Calculations on Cs2Rb2TeHI (Imm2, orthorhombic) with DD-PBE0 yield a computed band gap of 3.83 eV.

With hybrid DFT (HSE06), we obtain for CdTi2C (R3m, rhombohedral) a computed band gap of 0.00 eV.

With sX-LDA, we obtain for NaBr (P42/mnm) a computed band gap of 4.78 eV. Measurements on NaBr (Fm-3m) find a band gap of 7.1 eV.

With rSCAN, we obtain for NbNi2 (Cmcm, orthorhombic) a computed band gap of 0.00 eV.

With hybrid DFT (HSE06), we obtain for rock-salt scandium nitride (Fm-3m, cubic) a computed band gap of 0.93 eV. As measured, it has a band gap of 0.9 eV.

Calculations on 2H delafossite silver aluminate (ε = +3% along [0001], all other strain components zero) with DFT (LDA) yield a computed band gap of 1.35 eV. In the lab, unstrained AgAlO2 (Pna21) shows a band gap of 2.83 eV.

Calculations on monoclinic indium vanadate (C2/m, monoclinic) with r²SCAN0 yield a computed band gap of 5.81 eV.

Calculations on TiTa4 (R-3m, rhombohedral) (biaxially strained by -3.6% in the (0001) plane) with r²SCAN+SOC yield a computed band gap of 0.00 eV.

With DFT (LDA), we obtain for InWO4 (Cmmm, orthorhombic) a computed band gap of 0.00 eV.

With QSGW, we obtain for NiAs-type MgTe (P63/mmc) a computed band gap of 1.95 eV. In experiments on MgTe (zincblende, F-43m), the band gap is 3.4 eV (direct, low temperature).

Calculations on BaNbBiO6 (P312, trigonal) with PBEsol+U yield a computed band gap of 1.33 eV.

Calculations on Li5CuO4 (C2/m, monoclinic) with hybrid DFT (HSE06) yield a computed band gap of 2.67 eV.